Simulation summary

| Compound | Space group | Case | Theory | Result | lab value |
|---|---|---|---|---|---|
| CuPt-ordered InGaSb2 | - | - | r2SCAN | lattice constant a 4.489 Å; c-axis lattice parameter 22.05 Å; crystallographic density Dx 5.542 g cm⁻³; average distance from each atom to its closest neighbor 2.706 Å; average bond length from Ga to its 4 closest atoms 2.704 Å | - |
| NbS2 | - | sheet, two layers, turned 180°, S over S | PBE+D3(BJ) | lattice constant a 3.306 Å; average distance from each atom to its closest neighbor 2.467 Å; geometric thickness (center to center of the outermost atoms) 9.530 Å; center-to-center interlayer distance 6.391 Å | - |
| PbCl2 | - | 2D form, two layers, turned 180°, Cl over Cl | rev-vdW-DF2 | lattice constant a 4.295 Å; average distance from each atom to its closest neighbor 2.919 Å; geometric thickness (center to center of the outermost atoms) 9.826 Å; center-to-center interlayer distance 6.747 Å | - |
| Ga3AlSb4 | Amm2, orthorhombic | - | r2SCAN | lattice constant a 4.348 Å; lattice constant b 8.699 Å; c-axis lattice parameter 12.27 Å; crystallographic density Dx 5.175 g cm⁻³; average distance from each atom to its closest neighbor 2.658 Å; average bond length from Sb to its 4 closest atoms 2.661 Å | - |
| CoNiCu | P3m1, trigonal | - | PBE | lattice constant a 2.503 Å; c-axis lattice parameter 6.211 Å; crystallographic density Dx 8.925 g cm⁻³; average distance from each atom to its closest neighbor 2.473 Å; average bond length from Cu to its 12 closest atoms 2.531 Å | - |
| PbSnSTe | R3m, rhombohedral | - | PBE | lattice constant a 4.388 Å; c-axis lattice parameter 21.60 Å; crystallographic density Dx 6.716 g cm⁻³; average distance from each atom to its closest neighbor 3.021 Å; average bond length from S to its 6 closest atoms 3.001 Å | - |
| 6R-TaS2 | R3m | - | PBE+D3(BJ) | lattice constant a 3.315 Å; c-axis lattice parameter 34.84 Å; crystallographic density Dx 7.364 g cm⁻³; average distance from each atom to its closest neighbor 2.464 Å; average bond length from S to its 3 closest atoms 2.465 Å | a = 3.335, c = 35.85 Å (6R); TaS2 (trigonal): density = 7.16 g/cm³ (powder, x-ray diffraction) |
| AuNiPdGe | P3m1, trigonal | - | PBEsol | lattice constant a 2.870 Å; c-axis lattice parameter 8.213 Å; crystallographic density Dx 12.32 g cm⁻³; average distance from each atom to its closest neighbor 2.521 Å; average bond length from Ge to its 3 closest atoms 2.339 Å | - |
| GaSe | - | sheet, two layers, turned 180°, Se over Ga | PBE+D3(BJ) | lattice constant a 3.770 Å; average distance from each atom to its closest neighbor 2.462 Å; geometric thickness (center to center of the outermost atoms) 12.81 Å; center-to-center interlayer distance 7.992 Å | - |
| cubic perovskite CsPbF3 | - | - | PBEsol | lattice constant a 4.809 Å; crystallographic density Dx 5.928 g cm⁻³; average distance from each atom to its closest neighbor 2.604 Å; average bond length from Pb to its 6 closest atoms 2.405 Å | a = 4.81 Å (perovskite, high-temperature form), density = 6 g/cm³ |
| MnCdPI | P3m1, trigonal | - | PBE | lattice constant a 3.904 Å; c-axis lattice parameter 7.183 Å; crystallographic density Dx 5.695 g cm⁻³; average distance from each atom to its closest neighbor 2.679 Å; average bond length from P to its 3 closest atoms 2.425 Å | - |
| SiSe2 | Ibam, orthorhombic | - | PBE+D3(BJ) | lattice constant a 5.856 Å; lattice constant b 9.466 Å; c-axis lattice parameter 5.838 Å; crystallographic density Dx 3.818 g cm⁻³; average distance from each atom to its closest neighbor 2.297 Å; average bond length from Se to its 2 closest atoms 2.297 Å | a = 5.998 Å (structure determination, on the paper's own axes), density = 3.65 g/cm³ |
| InGaS2 | - | sheet, two layers, turned 180°, S over In | PBE+D3(BJ) | lattice constant a 3.729 Å; average distance from each atom to its closest neighbor 2.445 Å; geometric thickness (center to center of the outermost atoms) 12.89 Å; center-to-center interlayer distance 7.949 Å | - |
| NbCr2RuN2 | P4mm, tetragonal | - | PBE | lattice constant a 3.016 Å; c-axis lattice parameter 7.224 Å; crystallographic density Dx 8.239 g cm⁻³; average distance from each atom to its closest neighbor 2.012 Å; average N nearest-neighbor distance 1.947 Å | - |
| Al2SeS | - | 2D form, two layers, parallel, Se over S | PBE+D3(BJ) | lattice constant a 3.636 Å; average distance from each atom to its closest neighbor 2.385 Å; geometric thickness (center to center of the outermost atoms) 13.39 Å; center-to-center interlayer distance 8.561 Å | - |
| Mg3As2 | Pn-3m | - | PBEsol | lattice constant a 6.161 Å; crystallographic density Dx 3.163 g cm⁻³; average distance from each atom to its closest neighbor 2.668 Å; average bond length from As to its 6 closest atoms 2.668 Å | a = 6.1 Å (diffraction); Mg3As2 (Mn2O3 type, Ia-3): density = 3.148 g/cm³ |
| ScSbSe2Te | - | 2D form, two layers, parallel, Te over a deeper Se | PBE+D3(BJ) | lattice constant a 3.982 Å; average distance from each atom to its closest neighbor 2.799 Å; geometric thickness (center to center of the outermost atoms) 16.38 Å; center-to-center interlayer distance 9.614 Å | - |
| TiSe2 | - | sheet, two layers, parallel, Se over Se | PBE+D3(BJ) | lattice constant a 3.479 Å; average distance from each atom to its closest neighbor 2.544 Å; geometric thickness (center to center of the outermost atoms) 9.680 Å; center-to-center interlayer distance 6.545 Å | - |
| LiAg3 | I4/mmm, tetragonal | - | r2SCAN | lattice constant a 4.038 Å; c-axis lattice parameter 8.124 Å; crystallographic density Dx 8.289 g cm⁻³; average distance from each atom to its closest neighbor 2.855 Å; average bond length from Ag to its 12 closest atoms 2.861 Å | - |
| ZrNbN2 | P-6m2, hexagonal | - | PBE | lattice constant a 3.069 Å; c-axis lattice parameter 5.569 Å; crystallographic density Dx 7.755 g cm⁻³; average distance from each atom to its closest neighbor 2.236 Å; average bond length from Zr to its 6 closest atoms 2.290 Å | - |
| AuPbO2 | P63/mmc, hexagonal | - | PBE | lattice constant a 3.758 Å; c-axis lattice parameter 12.41 Å; crystallographic density Dx 9.540 g cm⁻³; average distance from each atom to its closest neighbor 2.100 Å; average bond length from Pb to its 6 closest atoms 2.440 Å | - |
| Pd2GeSi | Pmc21, orthorhombic | - | PBE | lattice constant a 3.496 Å; lattice constant b 6.280 Å; c-axis lattice parameter 5.766 Å; crystallographic density Dx 8.226 g cm⁻³; average distance from each atom to its closest neighbor 2.484 Å; average bond length from Pd to its 6 closest atoms 2.568 Å | - |
| WSiC2 | I-42d, tetragonal | - | PBEsol | lattice constant a 4.624 Å; c-axis lattice parameter 8.665 Å; crystallographic density Dx 8.461 g cm⁻³; average distance from each atom to its closest neighbor 1.927 Å; average bond length from W to its 4 closest atoms 2.037 Å | - |
| InGaPAs | P3m1, trigonal | - | PBEsol | lattice constant a 4.061 Å; c-axis lattice parameter 13.44 Å; crystallographic density Dx 5.024 g cm⁻³; average distance from each atom to its closest neighbor 2.464 Å; average bond length from As to its 4 closest atoms 2.526 Å | - |